DFT results

DFT-PBE run on AlW₂N (space group P6₃/mmc), -1% biaxial strain in the (11-20) plane finished: strain perpendicular to the (11-20) plane = 1.148 %
PBE+D2 run on Ti4C3N (space group Pm-3m), +1.5% uniaxial strain along [001] finished: average volume per atom = 10.0 A^3/atom
MACE-MPA-0 (machine-learned potential) run on CaBaF₄ (space group P4/mmm), +1% biaxial strain in the (001) plane finished: average volume per atom = 17.6 A^3/atom
hybrid DFT (HSE06) run on HfSnS4, sheet finished: calculated band gap = 1.21 eV
MACE-MPA-0 (machine-learned potential) run on Al₃CuAg (space group R3m) finished: compression modulus = 87 GPa
DFT-PBE run on Ni₃PtSiGe₃ (space group Pm) finished: density of states within about 0.2 eV of the Fermi energy = 0.337 states/eV per atom
PET-OMat-S (machine-learned potential) run on Ga5AlBi6 (space group Cm) (remark: without LO-TO splitting) finished: ω_max(Γ) = 263 cm⁻¹
GFN1-xTB (tight binding) run on SnGeSi₄ (space group P-1) finished: average volume per atom = 23.7 A^3/atom
SevenNet-0 (machine-learned potential) run on CoFe₃B₄ (space group Pm) finished: ΔH_f = -0.42 eV atom⁻¹
DFT-PBE run on hexagonal lanthanum chloride, -0.8% biaxial strain in the (0001) plane finished: lattice parameter a = 7.532 Å, lattice parameter c = 4.403 Å, volumetric mass density = 3.765 g/cc, nearest-neighbor distance averaged over all atoms = 2.963 Å, shortest Cl nearest-neighbour distance = 2.963 Å, maximum distance from Cl to its first-shell neighbors = 3.463 Å; vs measured: unstrained LaCl3 (P63/m): density 3842 kg/m³ (298 K); unstrained LaCl3 (hexagonal, P63/m): a = 7.48, c = 4.36 Å
PET-MAD-S 1.6+D3(BJ) (machine-learned potential) run on germanium dioxide (GeO₂) (space group I4₁/amd) finished: average volume per atom = 10.2 A^3/atom; vs measured: GeO2 (P42/mnm): volume 9.20 Å³/atom (diffraction)
PBE+D3 run on Si₅C₃Ge₂ (space group Cm), +3.6% uniaxial strain along [001] finished: calculated band gap = 0.00 eV
rVV10 run on β-iron selenide (space group P4/nmm) (remark: doubtful) finished: density of states within about 0.2 eV of the Fermi energy = 0.775 states/eV per atom, average band velocity magnitude at E_F = 2.413 10⁵ m/s, ν_H = 0.265
PET-MAD-S 1.6 (machine-learned potential) run on BiSbTe₃, two-dimensional (2D) nanosheet, +0.5% biaxial strain in its plane finished: total energy per atom referenced to zero strain = 0.309 meV/atom, average in-plane stress (tensile positive) = 0.302 N/m
MACE-MPA-0 (machine-learned potential) run on Sr₃P₄ (space group Fdd2) finished: average volume per atom = 26.1 A^3/atom; vs measured: volume 25.90 Å³/atom (diffraction)
LAK run on beta-ZnNi (space group Pm-3m) finished: density of states within about 0.2 eV of the Fermi energy = 0.587 states/eV per atom, ΔE (vs. P4/mmm phase) = 12.96 meV/atom